Simulation summary

vdW-DF gives Cu3NbSe3Te in R3m an effective mass of electrons of 1.17 mₑ.
HSE06 predicts that AmSb in R-3m, rhombohedral has a density of states within about 0.4 eV of the Fermi energy of 0.785 states/eV per atom and a highest spin magnetic moment among all atomic sites of 6.424 μB.
HSE12 predicts that α-CdP2 has a theoretical E_g (direct) of 2.709 eV. As measured, CdP2 (P43212) has a band gap of 2.06 eV (single crystal, 300 K).
DSH predicts that InScTeS5 in P1, triclinic (lattice parameters set to InGaTeS5 values) has a theoretical E_g (direct) of 2.636 eV.